DFT results

Formula; Symmetry; Case; Method; Remark; Volume [Å^3/atom]; lab value
Ni1 Rh6 V5; Immm; -; HSE06 hybrid DFT; -; 13; -
Cu2 Pt3 Ti1; Cmmm; -; BEEF-vdW; -; 15; -
Al1 Cr2 La1 O6; R3; -; DFT (PBEsol); not the ground state; 11; -
Cl6 Cr1 Na3; P-31c; -; PET-OMat-S (machine-learned potential); -; 25; -
Cu1 In2 Pd2; P-3m1; -; DFT (PBEsol); -; 18; -
Ag1 Bi2 Cu4 Ni5; Cm; -; r2SCAN meta-GGA; -; 14; -
Mg1 Ni2; Pnma; -; HSE06 hybrid DFT; -; 12; Mg1 Ni2 (P63/mmc): volume 13.29 Å³/atom (diffraction)
geikielite (MgTiO3); -; -1.5% axial strain in the [0001] direction; DFT (PBEsol); -; 10; unstrained MgTiO3 (R-3): volume 10.25 Å³/atom (diffraction)
Ge1 Pd1 Pt3 Si3; R3m; -; r2SCAN meta-GGA; -; 15; -
Sb1 Se2 Sn1; P21/m; -1% (001) biaxial strain; DFT (PBEsol); -; 26; -
Se2 Si1; I-42d; -; rev-vdW-DF2; -; 26; Se2 Si1 (Ibam): volume 28.25 Å³/atom (diffraction)
S3 Se3 Sn1 Ti1 Zr1; R3; -; SevenNet-l3i5+D3(BJ) (machine-learned potential); -; 22; -